Calculated properties

Task: estimate the PET-OMAD-S (machine-learned potential) result for AuGaSnS₄ (I4̄, tetragonal).
Answer: bulk modulus 36 GPa

Task: estimate the rVV10 result for PdGe₂TeS₄Se (P1, triclinic) (in the PdPt₂TeS₄Se lattice) (remark: without LO-TO splitting).
Answer: highest zone-center phonon frequency 279 cm-1

Task: estimate the LDA result for Pb5S2Se2Te (R3m) (+2% uniaxial strain along [0001]).
Answer: computed smallest direct gap 0.524 eV

Q: What does MACE-MPA-0 (machine-learned potential) give for ScAgSeTe (R-3m) (at 0.5 GPa)?
A: The volume is 25 Å³/atom.

Task: estimate the PBEsol result for alpha-SnS (Pnma, orthorhombic) ((100) in-plane biaxial strain of +1%) (remark: doubtful: it relaxed to a cell whose proportions differ from the given one's by over 8%).
Answer: volume 24 Å³/atom
As measured, unstrained SnS (Pnma) has a volume of 24.31 Å³/atom (diffraction).

Q: What does LDA give for CdAlInSeTe3 (P1)?
A: The formation energy is -0.4 eV/atom.

Task: estimate the HISS result for Ag₄Al₃ (Immm, orthorhombic) ((001) in-plane biaxial strain of +2%).
Answer: volume 17 Å³/atom

Task: estimate the LDA result for Cr3WSb8 (P422).
Answer: density of states within about 0.4 eV of the Fermi level 0.724 states/eV per atom, spin polarisation near the Fermi level 19.56 % and largest spin moment on one atom 2.870 μB

Task: estimate the LDA result for InAl3As2Sb2 (Pm).
Answer: volume 27 Å³/atom

Q: What does evGW0@r2SCAN give for In₃GaAlN₅ (R3m, rhombohedral) ((101̄0) in-plane biaxial strain of -1.5%)?
A: The computed smallest direct gap is 1.021 eV.

Q: What does LDA give for CrAu₅ (Cmmm, orthorhombic)?
A: The net magnetic moment is 0.0 μB/atom.

Q: What does HSE06 give for In₄GaP₄Bi (Imm2, orthorhombic)?
A: The computed band gap is 0.0 eV.